Computed values

Ni3Pt2Ga10 [#127] | r2SCAN | bulk modulus 127 GPa
HoHfPt6 [P4/mmm] | r2SCAN | bulk modulus 219 GPa
ordered Ba0.2Sr0.8O [#12] | r²SCAN+rVV10 | bulk modulus 91 GPa
AcPtSn [#189] | r2SCAN | bulk modulus 88 GPa
BiAl(AsO3)(BO3) [#4] | r2SCAN | bulk modulus 23 GPa
orthorhombic LaFeO3 | r²SCAN+U | bulk modulus 176 GPa; vs expt.: bulk modulus 170 GPa (powder, 290 K, high-pressure neutron diffraction to 5.5 GPa)
Ge3Nb14N12 [#187] | PBEsol | bulk modulus 280 GPa
Ce2BiO6 [#139] | r²SCAN+rVV10 | bulk modulus 181 GPa
ZrGa2Al [#164] | r2SCAN | bulk modulus 105 GPa
RuIr2Al2Si [#99] | PBEsol | bulk modulus 251 GPa
Hg3Bi2Sb2 [#160] | r²SCAN+D4 | bulk modulus 29 GPa
KYTe2 [#166] | r²SCAN+rVV10 | bulk modulus 32 GPa
Ta4Ir2N [#227] | r2SCAN | bulk modulus 295 GPa
Hf2GaN [#194] | r2SCAN | bulk modulus 172 GPa
YBi2ScO8 [#13] | r²SCAN+rVV10 | bulk modulus 97 GPa
Sr6Zn3Ga2Ge2Se16 [#199] | r²SCAN+rVV10 | bulk modulus 45 GPa